At the rev-vdW-DF2 level, PbSnBr4 (space group R-3m) shows a compression modulus of 16 GPa. According to PET-OMat-S+D3(BJ) (machine-learned potential), ordered In₀.₂₅Ga₀.₇₅Te₀.₅Se₀.₅ (space group P3m1) has a compression modulus of 28 GPa. According to PET-OMat-S (machine-learned potential), Al7P2As5 (space group R3m) has a compression modulus of 71 GPa. At the rev-vdW-DF2 level, BAs (space group P-6m2) shows a compression modulus of 60 GPa. As measured, BAs (zinc blende, F-43m) has a bulk modulus of 148 GPa. At the DFT (PBEsol) level, ScInN2 (space group P4/mmm) shows a compression modulus of 195 GPa. According to PET-OMAD-S (machine-learned potential), RbMgBi (space group P4/nmm) (on the lattice of KMgBi) has a compression modulus of 26 GPa. According to PET-MAD-S 1.6 (machine-learned potential), GeSn₄C (space group Cm) has a compression modulus of 59 GPa. According to SevenNet-l3i5+D3(BJ) (machine-learned potential), Pb2CaI6 (space group P3m1) has a compression modulus of 13 GPa. At the DFT (PBE) level, GaBP₂ (space group P4̄m2) shows a compression modulus of 109 GPa. According to DFT-LDA, fluorite-type SnO₂ (remark: doubtful) has a compression modulus of 226 GPa. As measured, SnO2 (cassiterite, P42/mnm) has a bulk modulus of 218 GPa (isothermal). According to EAM (force field), the Co-Pt-Ni compound CoPtNi₂ (space group Pmmm) has a compression modulus of 196 GPa. At the MACE-MPA-0 (machine-learned potential) level, Hf₄ZrC₂N₃ (space group Imm2) shows a compression modulus of 273 GPa. According to PET-OMat-S (machine-learned potential), GaAl2Sb3 (space group Imm2) has a compression modulus of 48 GPa. According to SevenNet-l3i5 (machine-learned potential), scandium indium nitride (Sc₅In₂N₇) (space group C2/m) has a compression modulus of 187 GPa. According to PET-OMAD-S (machine-learned potential), niobium aluminum phosphide (Nb₆AlP) (space group Pm3̄) has a compression modulus of 155 GPa. According to PET-OMat-S (machine-learned potential), Ba2Ni2OS2F2 (space group I4/mmm) has a compression modulus of 70 GPa. According to MACE-MPA-0+D3(BJ) (machine-learned potential), CuAu-ordered AgInSe₂ has a compression modulus of 47 GPa. Measurements on AgInSe2 (chalcopyrite, I-42d) find a bulk modulus of 42 GPa. At the SevenNet-l3i5 (machine-learned potential) level, rock-salt YAs shows a compression modulus of 76 GPa. According to DFT (PBE), gold copper mercury iodide (AuCuHgI₄) (space group P222) has a compression modulus of 15 GPa. At the SevenNet-l3i5 (machine-learned potential) level, zirconium palladium platinum silicide (Zr₄PdPt₃Si₄) (space group Pm) shows a compression modulus of 174 GPa. According to r2SCAN meta-GGA, cubic NbC has a compression modulus of 311 GPa. Measurements on NbC (Fm-3m) find a bulk modulus of 320 GPa (298 K, isothermal). According to SevenNet-l3i5 (machine-learned potential), alpha-GaN has a compression modulus of 175 GPa. In the lab, it shows a bulk modulus of 188 GPa (hexagonal). According to PET-OMat-S (machine-learned potential), ZrPtGe (space group F-43m) has a compression modulus of 142 GPa. According to MACE-MPA-0 (machine-learned potential), ordered Hg₀.₅Cd₀.₅S₀.₅Te₀.₅ (space group P4̄m2) has a compression modulus of 38 GPa. At the DFT-LDA level, B2 RuAl (space group Pm3̄m) shows a compression modulus of 233 GPa. Experimentally, RuAl (Pm-3m) has a bulk modulus of 208 GPa. According to DFT-LDA, CdHgS2 (space group P-4m2) has a compression modulus of 68 GPa. At the MACE-MPA-0 (machine-learned potential) level, magnesium cadmium zinc oxide (Mg₃CdZn₂O₆) (space group Cm) shows a compression modulus of 112 GPa. At the PET-MAD-S 1.6 (machine-learned potential) level, In₃As₂Sb (space group P2/m) shows a compression modulus of 59 GPa. At the DFT-LDA level, ordered InSe₀.₇₅S₀.₂₅ (space group P3m1) shows a compression modulus of 30 GPa. At the DFT (PBE) level, purple plague (AuAl₂) (space group Fm3̄m) shows a compression modulus of 107 GPa. According to rev-vdW-DF2, HfSSe (space group P3m1) has a compression modulus of 36 GPa. According to DFT (PBE), CsPbClBr2 (space group P4/mmm) has a compression modulus of 20 GPa.